First-principles data

| Compound | Symmetry | Case | Theory | Remark | Result | measured |
|---|---|---|---|---|---|---|
| AuAgZn6 | R-3m | - | GGA-PBEsol | - | density of states within about 0.2 eV of the Fermi level 0.173 states/eV per atom | - |
| Al4B3P7 | Cm | -0.5% biaxial strain in the (001) plane | GGA-PBE | - | lattice constant a 15.84 Å; lattice constant b 3.535 Å; lattice constant c 8.867 Å; density 2.582 g/cm³; mean distance to the nearest neighbour 2.111 Å; shortest distance from Al to its first shell of neighbours 2.289 Å | - |
| NiPdPtFe | Pmmm, orthorhombic | - | EAM (force field) | - | volume 12.9 Å³/atom | - |
| RuCo2Si6 | P-3m1 | - | PET-OMat-S (machine-learned potential) | - | bulk modulus 153 GPa | - |
| cadmium(II) telluride (CdTe) | - | +3.6% [001] uniaxial strain, lateral dimensions fixed | rSCAN | without LO-TO splitting | top optical phonon 129 cm-1 | unstrained CdTe (F-43m): highest zone-centre phonon = 141 cm⁻¹ (Raman scattering) |
| Pr2O3 | P-3m1 | -0.5% uniaxial strain along [0001] | WC | - | density of states within about 0.2 eV of the Fermi level 1.882 states/eV per atom; spin polarisation near the Fermi level 100 %; largest spin moment on one atom 1.907 μB | - |
| lanthanum oxide iodide (LaOI) | P4/nmm, tetragonal | - | HSE06@PBE | doubtful | calculated smallest direct gap 5.143 eV | optical gap = 4.82 eV (powder, diffuse reflectance edge) |
| zinc-blende ZnS | F$\bar{4}$3m, cubic | (111) plane strained biaxially by -0.5% | Stillinger-Weber (force field) | - | energy relative to the unstrained cell 0.325 meV/atom; mean in-plane stress, positive in tension -0.545 GPa | - |
| MnCo3 | P4/mmm | - | GGA-PBEsol | - | mean Fermi velocity 2.118 10⁵ m/s; spin polarisation near the Fermi level -34.13 %; largest spin moment on one atom 2.949 μB | Co0.75Mn0.25 (alloy, Fm-3m): ordered moment = 0.6 μB (for Co, average moment) |
| KO$_{3}$Cl | Pnma, orthorhombic | strained +4.5% in shear between [001] and [100] | GGA-PBE | - | calculated smallest direct gap 5.557 eV | unstrained KO3Cl (P21/m): band gap = 8.0 eV (reflection and photoemission yield spectra) |
| diamond cubic Si | Fd-3m | - | PW91 | - | calculated band gap 0.63 eV | band gap = 1.12 eV (cubic, 298 K) |
| Sn$_{4}$Ru$_{6}$GdLa | P6/mmm, hexagonal | - | GGA-PBEsol | - | density of states within about 0.4 eV of the Fermi level 1.127 states/eV per atom; spin polarisation near the Fermi level 4.60 %; largest spin moment on one atom 6.791 μB | - |
| Ba$_{2}$SeS | P4/mmm, tetragonal | (001) plane strained biaxially by +1.2% | MACE-MPA-0+D3(BJ) (machine-learned potential) | without LO-TO splitting | top optical phonon 154 cm-1 | - |
| BaCaW2O8 | I-4 | - | PET-OMAD-S (machine-learned potential) | - | volume 14.7 Å³/atom | - |
| GeSiO$_{4}$ | Cm, monoclinic | Cm-type order, 50% pairs of dissimilar atoms | DFT-LDA | doubtful: it includes the strain energy of another functional's geometry | energy relative to the Cm order with 75% unlike pairs -0.997 meV/atom | - |
| Ti$_{2}$CaO$_{5}$ | Pmmn, orthorhombic | pressurized to 10 GPa | r²SCAN | - | calculated smallest direct gap 3.069 eV | - |